Within PBEsol, with HSE06's band energies, cubic ZrRhAs (F-43m) (carriers: holes) is found to have a hole mobility along the highest-mobility axis (full matrix elements) of 240 cm2/V·s, a hole weighted mobility μ<sub>w</sub> (mobility × DOS mass^(3/2)) of 180 cm2/V·s, a hole momentum relaxation time of 69 fs, a magnitude of the Seebeck coefficient at a hole concentration of 10¹⁸ cm⁻³ in that model of 430 μV/K, an acoustic-phonon contribution to the hole resistivity, to the nearest 5% of 10 % and a m*<sub>DOS</sub>,h (HSE06 bands) of 0.81 mₑ.

Within r2SCAN+rVV10, Zn3SnGeTe5 (R3m) is found to have a theoretical density of 5.86 g cm⁻³, a formation energy with respect to competing phases of 38 meV/atom and a cohesion energy of 2.84 eV atom⁻¹.

CoCuAl3 (C2/m) was studied in r²SCAN, where its theoretical density equals 4.85 g cm⁻³, its formation energy with respect to competing phases equals 13 meV/atom, its cohesion energy equals 4.24 eV atom⁻¹ and its density of states at the Fermi energy equals 0.24 per eV per atom.

monoclinic aluminum antimonide (Cm) was studied in r2SCAN+rVV10, where its net spin moment equals 0.00 μB/atom.

monoclinic potassium pentaselenide (C2/m) (gap: HSE06, wavelength: 589, thickness: 100) was studied in r²SCAN, where its computed Kane parameter E<sub>p</sub> for the transition across the lowest direct bandgap equals 0.19 eV.

Within r2SCAN, on the structure from HSEsol, of the electrons alone, at long wavelengths, orthorhombic KInSb<sub>4</sub> (Pnma) is found to have a r2SCAN refractive index of 3.345 and a r2SCAN birefringence of 0.561.

Within r2SCAN+rVV10 with independent particles and HSE06's gap, at 589 nm, VO2Cl (Pnma) (gap: HSE06, wavelength: 589, thickness: 500) is found to have a refractive index at 589 nm (for photon energies below the direct gap) of 2.31 and a birefringence at 589 nm (if below the direct band gap) of 0.251.

rhombohedral K<sub>3</sub>O (R-3c) was studied in r²SCAN, where its mean atomic volume equals 48.3 Å^3/atom.

trigonal Au<sub>2</sub>In<sub>3</sub>(01-12) surface (P-3m1) was studied in r²SCAN, where its work function equals 4.27 eV.

Within r2SCAN+rVV10, the (100) surface of Li2Ca4SbAsO2 (P4/mmm) is found to have an ionization potential of 2.23 eV.

InGaAl5Sb5As2 (No. 1) was studied in r²SCAN, where its computed E<sub>g</sub>^dir equals 1.48 eV.

Within r²SCAN, rhombohedral CaMg<sub>4</sub>SnBi<sub>2</sub>(10-11) surface (R-3m) is found to have a surface formation energy of 0.62 J m-2.

trigonal LiTi<sub>5</sub>C<sub>4</sub>O<sub>2</sub> (P-3m1) was studied in r²SCAN, where its bulk modulus B<sub>0</sub> equals 202 GPa.

wurtzite aluminum phosphide (P6<sub>3</sub>mc) was studied in G0W0 with the Wannier-Mott model (from r2SCAN) (remark: estimated for the indirect exciton, with the direct one at 3.54 eV, and with the binding by the Wannier-Mott model), where its computed optical energy gap from BSE on top of G0W0 equals 3.00 eV. Experiment gives AlP (F-43m) a band gap of 2.5 eV (4 K, excitonic edge of the indirect gap).

Within r²SCAN, cubic YbSe<sub>2</sub> (Pa-3) is found to have a rigidity modulus of 17 GPa and a modulus of elasticity of 45 GPa.

Within r2SCAN+rVV10, chalcopyrite-ordered In<sub>0.5</sub>Ga<sub>0.5</sub>As is found to have a largest principal value of the r2SCAN BTE lattice thermal conductivity tensor at 300 K of 17.28 W/mK.